| Crystal | Symmetry | Case | Functional | Volume [Å³/atom] | experiment |
|---|---|---|---|---|---|
| NiWP8 | P-31c | - | r2SCAN | 14.7 | - |
| NiMg2Ge2 | C2/m | - | r2SCAN | 16.8 | - |
| MgCu2SiTe4 | I-4 | - | r²SCAN+rVV10 | 27.5 | - |
| Al2Sr2O5 | Ima2 | - | r²SCAN+rVV10 | 12.3 | - |
| MgCr2S4 | Fd-3m | - | r2SCAN | 18.8 | - |
| CaSr2O3 | P-3m1 | no spin | r2SCAN | 16.0 | - |
| Ru2MgY3 | P4/mmm | - | r2SCAN | 22.6 | - |
| Mn2KN2 | I4/mmm | - | r2SCAN | 15.1 | - |
| Hf2KTe6 | Amm2 | - | r²SCAN+rVV10 | 31.0 | - |
| CaZnF4 | I41/a | - | HSE06 | 13.0 | volume 13.00 Å³/atom (diffraction) |
| ordered Hg0.25Cd0.75Se | Pmn2_1 | - | r²SCAN+rVV10 | 28.6 | - |
| Cs2TeO4 | Pnma | - | r2SCAN | 23.9 | - |
| Pd21Ge8 | I4_1/a | - | r2SCAN | 15.0 | - |
| ZrYN2 | R-3m | - | r2SCAN | 13.2 | - |
| Be15Ge16SbP32 | P-4 | - | HSE06 | 17.8 | - |
| PdSnSe2 | Pmn21 | - | r²SCAN+rVV10 | 21.7 | - |
| Co2Ge3Se3 | R-3 | no spin | r²SCAN+rVV10 | 17.6 | Co2Ge3Se3 (R3): volume 17.86 Å³/atom (diffraction) |
| ZnMgY | P-62m | - | r2SCAN | 22.6 | - |
| CoCrP | Pnma | - | r2SCAN | 11.5 | - |
| Ca2PtO4 | Cmmm | - | r2SCAN | 14.4 | - |
| Sn5Se6 | C2/m | - | r²SCAN+rVV10 | 27.0 | - |
| CoMgAs2O7 | P1 | - | r²SCAN+U | 11.9 | - |
| BeCdSi2As4 | I-4 | - | r²SCANh | 21.2 | - |
| Au3Pd4 | Immm | - | r2SCAN | 16.0 | - |